MoTe<sub>2</sub>, 2D sheet, uniaxial ΔL/L<sub>0</sub> = -1.6% along the in-plane direction orthogonal to a shortest lattice vector by DFT (PBEsol) (remark: without LO-TO splitting) -> top zone-centre optical mode 296 cm-1
wurtzite AgI by DFT (PBEsol) (remark: without LO-TO splitting) -> top zone-centre optical mode 124 cm-1 [expt.: AgI (P63mc): highest zone-centre phonon 112 cm⁻¹ (nanostructure, Raman scattering)]
AuGaSi (F-43m) by RPBE (remark: without LO-TO splitting) -> top zone-centre optical mode 179 cm-1
PbMgZnN<sub>2</sub> (P2/c) by DFT (PBE) (remark: without LO-TO splitting) -> top zone-centre optical mode 498 cm-1
Mg<sub>2</sub>Hg<sub>3</sub>Te<sub>5</sub> (Imm2) by MACE-MPA-0 (machine-learned potential) (remark: without LO-TO splitting) -> top zone-centre optical mode 229 cm-1
In2SeS (R3m), +2.25% shear strain between [1-100] and [0001] by DFT-LDA (remark: without LO-TO splitting) -> top zone-centre optical mode 271 cm-1
TiNb<sub>2</sub>MoCo<sub>8</sub> (P-4m2) by PET-OMat-S (machine-learned potential) (remark: without LO-TO splitting) -> top zone-centre optical mode 364 cm-1
defect chalcopyrite HgGa<sub>2</sub>S<sub>4</sub> (I-4), +2% strain along [001], no Poisson relaxation by DFT (PBEsol) (remark: without LO-TO splitting) -> top zone-centre optical mode 353 cm-1
SnBi<sub>2</sub>Te<sub>4</sub>, 2D sheet by PET-MAD-S 1.6 (machine-learned potential) (remark: without LO-TO splitting) -> top zone-centre optical mode 143 cm-1
TiS (P-6m2), +2% uniaxial strain along [0001] by DFT (PBEsol) (remark: without LO-TO splitting) -> top zone-centre optical mode 378 cm-1
hexagonal diamond Si (P6<sub>3</sub>/mmc), (0001) plane strained biaxially by +3.6%, remaining dimensions unchanged by DFT (PBEsol) (remark: without LO-TO splitting) -> top zone-centre optical mode 479 cm-1 [expt.: unstrained Si (4-layer polytype, P63/mmc): highest zone-centre phonon 516 cm⁻¹ (powder, Raman at room temperature)]
trigonal Cu2AsBr (P3m1) by PET-OMat-S (machine-learned potential) (remark: without LO-TO splitting) -> top zone-centre optical mode 263 cm-1